We ran r²SCAN+D4 on a neutral Al antisite on the Mg site (site 1 of 2) in Mg3AlB8 (No. 191) (48-atom host supercell, chemical potentials taken from the elemental phases) (remark: doubtful: it includes the strain energy of another functional's geometry) and found that its E_f is 0.07 eV.

When the (110) surface of Hf3TaRh2 (No. 123) (6.9 Å thick film) is calculated with optB88-vdW, the work function Φ is 3.83 eV.

When Rh at the Se position in β-gallium monoselenide (1 out of 16) is calculated with r²SCAN+D3(BJ) (remark: doubtful: the moment doesn't fit the electron count, so bands are partly filled on this k-mesh), the net spin magnetic moment per cell is 0.556 μB and the largest local magnetic moment (spin contribution) is 0.039 μB.

When Y at the Ca position (10-fold site) in Ca5Pt2 (No. 2) (1 out of 20) is calculated with vdW-DF3-opt2 (remark: doubtful: it includes the strain energy of another functional's geometry), the ΔE_sub is 0.06 eV.

We ran HSE12s on the (101) surface of Fe2PtPdNi2 (No. 123) (10.2 Å thick film) (remark: doubtful: the run may have ended in a false, metastable or unconverged electronic or spin state) and found that its net magnetization is 1.54 μB per atom.

When ordered AlP0.25As0.75 (No. 156) is calculated with r²SCAN+rVV10, the volume is 22.1 A^3/atom.

We ran r²SCAN+SOC on the (010) surface of TaW3Mo4 (No. 71) (11.2 Å thick film) (remark: doubtful: it includes the strain energy of another functional's geometry) and found that its surface energy per unit area is 3.21 J m-2.

When Nb2MnFe2Al (No. 63) is calculated with optB88-vdW (remark: doubtful: it includes the strain energy of another functional's geometry), the ΔEf is -0.25 eV per atom.

We ran DFT-HSE06 on δ′-dititanium nitride (remark: doubtful: it includes the strain energy of another functional's geometry) and found that its ΔEf is -1.41 eV per atom. When Ti2N (P42/mnm) is measured, the formation enthalpy is -397.4 kJ/mol (handbook value quoted as experimental).

We ran rev-vdW-DF2 on Al3GaTeSe3 (No. 8) and found that its a-axis length is 6.677 Å, its unit-cell parameter b is 3.857 Å, its lattice constant c is 16.61 Å, its theoretical density is 4.037 g/cc, its average nearest-neighbor distance ⟨dNN⟩ is 2.523 Å and its average distance d_avg from Al to the 4 nearest atoms is 2.541 Å.

We ran optB88-vdW on Ir at the vanadium position in zircon-type lutetium vanadate (1 out of 6) (remark: doubtful: it includes the strain energy of another functional's geometry) and found that its ΔE_sub is 8.63 eV.

When a (001)-oriented film of NiPt (approximately 8 Å thick, with Ru on the outermost Ni sites) is calculated with DFT-PBEsol, the calculated Eg is 0.00 eV.